DFT results

We ran PET-OMat-S (machine-learned potential) on monoclinic Ni3Sn2Sb2 in C2/m and found that its shear modulus (VRH average) is 39.18 GPa, its Young's modulus E in the Hill approximation is 103.3 GPa, its νH is 0.318, its polycrystalline longitudinal elastic wave velocity vl is 4.172 km/s, its vt (polycrystal) is 2.155 km/s and its Debye temperature from elastic constants is 271.7 K.

We ran PET-OMAD-S+D3(BJ) (machine-learned potential) on rhombohedral In2Ga5P7 in R3m and found that its compression modulus is 79 GPa.

We ran PBE on rhombohedral ZrNb5N6 in R32 (at 6 GPa) and found that its DOS within ~0.4 eV of EF is 0.292 states/eV per atom.

When zinc-blende SiGe is calculated with r2SCAN, the computed direct band gap is 2.131 eV.

We ran r²SCAN+rVV10 on monoclinic Hf2TiNiSi4 in Pm and found that its volume is 15.1 Å3/atom.

We ran PBE on monoclinic YScSi2O7 in C2 (+3% biaxial strain in the (010) plane) and found that its E_strain is 16.91 meV atom⁻¹ and its mean in-plane stress σ∥ (positive = tensile) is 7.219 GPa.

When monoclinic Gd3Pt4Ge6 in P21/m is calculated with PBE+U, the volume is 19.7 Å3/atom.

We ran PBE+U on Ti3VO6 in Cmmm and found that its largest atomic spin magnetic moment is 2.670 Bohr magnetons.

We ran PBE on orthorhombic SrBi in Cmcm (at 6 GPa) and found that its DOS within ~0.2 eV of EF is 0.607 states/eV per atom and its Fermi velocity averaged over the Fermi surface is 4.772 10⁵ m/s.

We ran PBE+U on orthorhombic Li2MnInF7 in Imma and found that its lattice parameter along the a axis is 7.875 angstrom, its lattice constant b is 10.83 angstrom and its lattice constant c is 7.164 angstrom.

When cubic Na4Cu3NiF12 in Im-3m is calculated with PBE+U, the volume is 12.8 Å3/atom.

When MgLa2ZrO6 in P21/c (+1.5% uniaxial strain along [100], other dimensions held) is calculated with PBEsol, the mean nearest-neighbor separation is 2.154 angstrom, the distance from zirconium to the closest atom in its first coordination shell is 2.090 angstrom and the largest Zr–ligand distance in the first coordination shell is 2.103 angstrom.

We ran PBE on rhombohedral NaSn2As2 in R-3m (at 1 GPa) and found that its volume is 26.3 Å3/atom. As measured, NaSn2As2 (R-3m) at ambient pressure has a volume of 25.55 Å³/atom (diffraction).

We ran PW91 on rhombohedral MgLa2BiO6 in R-3 and found that its DOS within ~0.2 eV of EF is 0.444 states/eV per atom.

We ran SevenNet-l3i5 (machine-learned potential) on rhombohedral LiF2H in R-3m and found that its volume is 8.9 Å3/atom.

We ran PBEsol on rhombohedral Sn in R-3m and found that its DOS within ~0.2 eV of EF is 0.514 states/eV per atom.

When Ge5S3Te2 in R-3m is calculated with PBEsol, the formation energy is -0.17 eV per atom.

When monoclinic Pb2Se2VO8Cl in P21 (at 2 GPa) is calculated with HSE06, the computed VBM–CBM gap is 2.26 eV. In experiments on Pb2Se2VO8Cl (monoclinic) at ambient pressure, the band gap is 2.41 eV.

We ran PBEsol on orthorhombic AlW in Cmmm and found that its theoretical density is 11.61 g/cm^3, its mean nearest-neighbor separation is 2.684 angstrom, its lattice parameter along the a axis is 3.237 angstrom, its lattice constant b is 4.350 angstrom, its lattice constant c is 4.283 angstrom and its average distance from the Al site to its 8 nearest neighbors is 2.698 angstrom.

We ran PBEsol on monoclinic NbMoCN in C2 (-1% biaxial strain in the (001) plane) and found that its volume is 10.3 Å3/atom.

When L12 NiAu3 (+1.5% uniaxial strain along [110]) is calculated with PBEsol, the E_strain is 0.863 meV atom⁻¹ and the σ (uniaxial, tension positive) is 1.071 GPa.

When AlCdInO4 in R3m (at 7.5 GPa) is calculated with PET-OMat-S (machine-learned potential), the volume is 12.1 Å3/atom.

When orthorhombic Cd2HgSTe2 in Imm2 (+1.6% uniaxial strain along [001]) is calculated with LDA, the volume is 30.5 Å3/atom.

We ran PBE on InGa3O6 in Cm (at 3 GPa) and found that its computed direct band gap is 1.977 eV. As measured, In0.5Ga1.5O3 (alloy, monoclinic beta-Ga2O3 type (dominant), C2/m) has a band gap of 4.55 eV (film).

We ran PBEsol on RuScAl2O6 in R3 and found that its computed VBM–CBM gap is 0.00 eV.

We ran SevenNet-l3i5 (machine-learned potential) on rhombohedral SnLa2TiO6 in R-3 and found that its compression modulus is 91 GPa.

When tetragonal Li4MoO4 in I4/m is calculated with MACE-MPA-0 (machine-learned potential) (remark: without LO-TO splitting), the maximum zone-center phonon frequency (no LO-TO splitting) is 588 cm⁻¹.

We ran PW91 on rhombohedral Zr2Ti3N5 in R-3m (+0.5% biaxial strain in the (0001) plane) and found that its computed VBM–CBM gap is 0.00 eV.

We ran PBE+D3 on orthorhombic InSeBr in Pnma and found that its volume is 31.5 Å3/atom.

When Li4Mg in C2/m is calculated with MACE-MPA-0 (machine-learned potential), the volume is 20.4 Å3/atom.

When a two-dimensional crystal of FePS4 is calculated with PBE, the CBM depth below vacuum is 4.91 eV.

We ran PBEsol on orthorhombic AuCuAl4 in Cccm (-2.4% uniaxial strain along [100]) and found that its computed VBM–CBM gap is 0.00 eV.